Calculated properties

Measurements on GaAlO3 (alloy, R-3c) find a band gap of 6.45 eV (film, XPS energy-loss onset). When GaAlO3 in R-3, No. 148 (+1.5% biaxial strain parallel to (0001)) is calculated with HSE06@PBE, the computed smallest direct gap is 5.157 eV.
Experiment gives unstrained S (Fddd) a volume of 25.76 Å³/atom (298 K, diffraction). When S in Pm-3m (+1.5% uniaxial strain along [111]) is calculated with TPSS (remark: doubtful: the k-mesh, or the interpolation on it, may be too coarse), the volume is 17.4 Å3/atom.